DFT results

According to LDA, LiRhSe2 (R-3m) has a calculated smallest direct gap of 0.704 eV.

According to LDA, Ba2ZrPdO6 (Fm-3m) has a calculated smallest direct gap of 1.240 eV.

At the rev-vdW-DF2 level, COSe (No. 160) shows a calculated smallest direct gap of 3.933 eV.

At the HSE level, epsilon-iron monosilicide (No. 198) (+3% biaxial strain parallel to (001), zero out-of-plane strain) shows a calculated smallest direct gap of 1.508 eV, an energy relative to the unstrained cell of 33.12 meV/atom and a mean in-plane stress, positive in tension of 15.81 GPa. Experimentally, unstrained FeSi (cubic FeSi (B20), P213) has a smallest direct gap of 0.07 eV (single crystal, 7 K, spectroscopic ellipsometry).

According to DD-RSH-CAM, zincblende boron monoarsenide (uniaxial [110] strain of +1.6%, laterally clamped) has a calculated smallest direct gap of 3.934 eV. Experiment gives unstrained BAs (zinc blende, F-43m) a smallest direct gap of 4.12 eV (300 K, spectroscopic ellipsometry).

At the HSE level, Li₆PO₅Cl (No. 216) shows a calculated smallest direct gap of 7.192 eV.

According to HISS, CdZn3SeTe3 (Amm2) has a calculated smallest direct gap of 1.497 eV.

At the HSE level, InB₄PSb₄ (No. 82) shows a calculated smallest direct gap of 1.718 eV.

According to HSE, InAl₃As₃P (No. 6) has a calculated smallest direct gap of 1.952 eV.

According to HISS, ScZnRhO₄ (No. 74) (+1.5% biaxial strain parallel to (100), zero out-of-plane strain) has a calculated smallest direct gap of 3.660 eV.

At the sX-LDA level, Hf4Se3S5 (P3m1) shows a calculated smallest direct gap of 1.211 eV.

According to GGA-PBEsol, BaMg₂P₂O₈ (No. 148) has a calculated smallest direct gap of 5.490 eV.

At the rSCAN level, Al₃PAs₂ (No. 119) (biaxial ε∥ = +0.8%, (110) plane) shows a calculated smallest direct gap of 2.155 eV.

At the HSE level, boron monoselenide (No. 166) shows a calculated smallest direct gap of 3.936 eV.

At the DD-RSH-CAM level, baria (No. 186) shows a calculated smallest direct gap of 5.220 eV. Measurements on BaO (NaCl type, Fm-3m) find a smallest direct gap of 3.98 eV (single crystal, 2 K, direct gap at X point).

According to LDA, BaTl₂S₄ (No. 66) has a calculated smallest direct gap of 1.352 eV.